First-principles data

CsK2At3 in P-3m1, (10-10) surface, 4.5 Å film by GGA-PBEsol → ionization potential 4.95 eV
BaBi2F12 in P-1, 2D sheet, 2 layers by PBEsol+D3(BJ) → electron affinity 7.59 eV
Ta3Al2C in P4132 by r²SCAN → lattice constant a 7.058 Å
Mg2Cd3SSe4 in R3m, (11-20) surface, 6.3 Å film by HSE → surface energy 0.41 J/m²
W3Si4 in I4/mmm by PET-MAD-S 1.6 (machine-learned potential) → shear modulus (Hill average) 161.5 GPa, Young's modulus (Hill average) 388.4 GPa, elastic constant C11 362.2 GPa, elastic constant C12 134.4 GPa, elastic constant C13 144.5 GPa, elastic constant C33 389.0 GPa
Na3ScF6 in P21/c, Cl substituting for F (site 1 of 3), 1 in 24 by GGA-PBEsol → substitution energy 2.52 eV
CaTi2O4 in Cmcm, Mn substituting for Ti, 1 in 12 by r2SCAN+rVV10 → substitution energy 1.84 eV
LuCd17S18 in R3m by vdW-DF → theoretical widest gap near the Fermi level 1.496 eV, theoretical gap between filled and empty levels 0.000 eV
Ca2Pt2GaSn3(010) slab in Cm, 10.9 Å film by HSE → density of states within about 0.2 eV of the Fermi level 0.271 states/eV per atom
Cu2SnS3, (010)-cut slab, about 11 Å thick (on the ordered crystal's own axes) by GGA-PBEsol → density of states within about 0.2 eV of the Fermi level 0.039 states/eV per atom
MgTaIr2(110) slab in P4/mmm, 4.2 Å film by r²SCAN → work function 4.41 eV
Ru2Ni3AlSi4 in Cmmm by GGA-PBEsol → bulk modulus 224 GPa
Y2FeIrGa4(010) slab in Amm2, 8.4 Å film by HISS (remark: not the ground state) → theoretical band gap 0.00 eV
RbTlS in R3m, neutral H interstitial, 36-atom cell by r2SCAN+D3(BJ) → net spin moment of the cell 1 μB, largest spin moment on one atom 0.126 μB
Fe2Pt in Pnma, neutral Pt-on-Fe antisite (site 2 of 2), 24-atom cell, Pt-rich by GGA-PBEsol → defect formation energy -0.52 eV
TaRuB in Pmma, neutral vacancy on the ruthenium sublattice (V_Ru) (3-fold site), 36-atom cell by r²SCAN → density of states within about 0.4 eV of the Fermi level 0.431 states/eV per atom
WGe2, (101) film, about 12 Å thick, with As for the outermost Ge by HSE → work function 4.83 eV
FeAsO4 in Pmn21 by r²SCAN (remark: not the ground state) → volume 11.1 Å³ per atom [lab value: FeAsO4 (P21/c): volume 12.36 Å³/atom (diffraction)]
VGe2(100) slab in I4/mmm, 4.9 Å film by r²SCAN → work function 4.67 eV
MnPd7 in Fm-3m, neutral vacancy on the palladium sublattice (V_Pd) (next to 12 Pd), 32-atom cell by r²SCAN (remark: not the ground state) → density of states within about 0.4 eV of the Fermi level 0.940 states/eV per atom, spin polarisation near the Fermi level -24.92 %, largest spin moment on one atom 4.400 μB
akimotoite (MgSiO3) in R-3, substitutional iron on the silicon site (Fe_Si), 1 in 14 by GGA-PBEsol → net spin moment of the cell 2 μB, largest spin moment on one atom 1.632 μB
Al2BP2As in P3m1, substitutional silicon on the arsenic site (Si_As) (next to 4 Al), 1 in 8 by r2SCANh → theoretical widest gap near the Fermi level 0.513 eV, theoretical gap between filled and empty levels 0.000 eV
Ru2NiGeSi2(110) slab in P4/mmm, 8.4 Å film by vdW-DF2 → density of states within about 0.2 eV of the Fermi level 0.470 states/eV per atom
ZrAg2In in P4mm by HSE → density of states within about 0.4 eV of the Fermi level 0.474 states/eV per atom